formula; symmetry; method; atomic volume [Å^3/atom]; experiment
PtZnAg7; #44; HSE06; 17.0; -
Ca3RhCu; #11; PET-OMat-S (machine-learned potential); 25.1; -
In3NPSb; Cm; PBEsol; 24.4; -
Pb2SnMgTeS3; #2; PBEsol; 25.2; -
SbAsP6; #146; PBEsol; 20.6; -
YBi2ScO6; P1; PBEsol; 15.0; -
CaY2Te3; #71; PET-MAD-S 1.6 (machine-learned potential); 30.2; -
CeS2; #129; PBEsol; 20.1; CeS2 (Pnma): volume 22.42 Å³/atom (diffraction)
HfZrNiGeSi; Cm; SevenNet-l3i5 (machine-learned potential); 16.3; -
Mn3Ga2Al2; #12; PBEsol; 13.1; -
Nb2S; #12; PET-OMat-S (machine-learned potential); 17.9; -
WB2; R-3m; r2SCAN; 9.5; WB2 (P6/mmm): volume 8.03 Å³/atom (diffraction)
Mo8CP3; #89; PET-OMat-S (machine-learned potential); 13.7; -
Ga3AlPSb3; #156; SevenNet-l3i5 (machine-learned potential); 26.8; -
Ga4AlN2P3; #8; PBEsol; 16.4; -
Zn2Sn2As3Sb; #1; PBEsol; 26.5; -